r²SCAN predicts that MgPtSn (F-43m) has a calculated density of 8.99 g/cm3, an energy relative to competing phases of -35 meV atom⁻¹, an E_coh per atom of 4.28 eV/atom and a DOS at E_F of 0.41 per eV per atom.
Boltzmann equation in r2SCAN+rVV10 gives AlSiS (R-3m) (temperature: 300) a mean phonon thermal conductivity κ_ph at room temperature calculated using r2SCAN with van der Waals corrections of 28.4 W m⁻¹ K⁻¹, a lattice thermal conductivity along the least conductive direction at room temperature (BTE, r2SCAN) of 3.27 W m⁻¹ K⁻¹, a highest-to-lowest directional ratio of lattice thermal conductivity κ_l at room temperature obtained by solving the BTE with r2SCAN force constants of 12.53, a r2SCAN Boltzmann-equation mean phonon linewidth relative to frequency at room temperature of 0.50 % and a proportion of κ_L due to wave-like phonon tunnelling at room temperature (Boltzmann equation, r2SCAN) of 0.00 %.
r²SCAN gives the (01-15) V5Ga2C3 surface (R-3m, #166) an E_surf of 2.2 J/m^2.
phonons alone in r2SCAN, at 300 K predicts that SrCaPt2Cd (Pnma, #62) has an electron mean free path λ at room temperature (r2SCAN) of 6.9 nm.
r²SCAN predicts that RbBa4Zr4N8F (I4/mmm) has a shear modulus of elasticity of 33 GPa and an E of 88 GPa.
r²SCAN gives gadolinium sesquioxide (C2/m, #12) a theoretical band gap of 4.0 eV. Measurements on Gd2O3 (Ia-3) find a band gap of 5.4 eV (at an unstated temperature).
Boltzmann equation in r2SCAN+U gives Pt2VO6 (C2/m, #12) (temperature: 300, grain: 50) (remark: without scattering by spins) a r2SCAN+U BTE lattice thermal conductivity κ_lat at room temperature, averaged over x, y and z of 23.05 W m⁻¹ K⁻¹, a lattice thermal conductivity along the least conductive direction at room temperature (BTE, r2SCAN+U) of 15.52 W m⁻¹ K⁻¹, a lattice thermal conductivity anisotropy κ_max/κ_min at room temperature (r2SCAN+U, BTE) of 2.09 and an orientationally averaged lattice contribution to the thermal conductivity for a crystallite size of 50 nm at room temperature (DFT+U, r2SCAN functional) of 6.7 W m⁻¹ K⁻¹.
r²SCAN gives YCuZnAs2 (P3m1, #156) a calculated density of 6.27 g/cm3, an energy relative to competing phases of 9 meV atom⁻¹ and an E_coh per atom of 3.86 eV/atom.
r²SCAN gives Y3IrO6 (R-3, #148) an enthalpy of formation of -3.0 eV/atom.
r2SCAN+D4 predicts that HfTe (P4/nmm, #129) has a compression modulus of 49 GPa.
r²SCAN predicts that ordered Ba0.5Ca0.5NbO3 (Pmn2_1, #31) has a theoretical band gap of 0.0 eV.
r²SCAN predicts that TiW (Fd-3m, #227) has a Fermi velocity (RMS average) of 4.30 10⁵ m/s, a plasma frequency ω_p along a of 6.49 eV, a plasma energy along the b direction of 6.49 eV and an unscreened plasma frequency along c of 6.49 eV.
r²SCAN predicts that AgCuAl2S4 (I-42m, #121) has a maximum directional lattice thermal conductivity at room temperature from the Boltzmann transport equation with r2SCAN of 4.16 W m⁻¹ K⁻¹.
r2SCAN+rVV10 gives the (0001) InGeS3 surface (P-31m, #162) a VBM depth below vacuum of 6.5 eV.
HSE gives rhombohedral BaTiO3 (R3m) a theoretical smallest direct gap of 4.33 eV. In the lab, BaTiO3 (tetragonal, P4mm) shows a smallest direct gap of 3.05 eV (single crystal, 298 K, from k^2 extrapolation, optical absorption edge).
r²SCAN predicts that Pb5Te2 (R-3m, #166) has an enthalpy of formation of -0.1 eV/atom.